Simulation summary

Rb4Sr3Bi(CO3)4SF3 in Pmm2
functional: rev-vdW-DF2
volume: 17.4 Å³ per atom

LiAlMo2N4 in P-3m1
functional: r²SCAN
volume: 9.2 Å³ per atom

YTc2 in Fd-3m, no. 227, spin-paired calculation
functional: r²SCAN
volume: 18.4 Å³ per atom
expt.: YTc2 (P63/mmc): volume 18.43 Å³/atom (diffraction)

Sr3Ga3N5 in P-1
functional: HSE
volume: 15.3 Å³ per atom

ZnGaPS in R3m
functional: r²SCAN
volume: 20.0 Å³ per atom

LaNiH4 in Cmcm, no. 63
functional: r²SCAN
volume: 9.5 Å³ per atom

LiGa2 in Cmmm, no. 65
functional: r²SCAN
volume: 15.9 Å³ per atom

CrO2 in Cmcm, no. 63
functional: r2SCAN+U
volume: 11.1 Å³ per atom
expt.: CrO2 (P42/mnm): volume 9.50 Å³/atom (diffraction)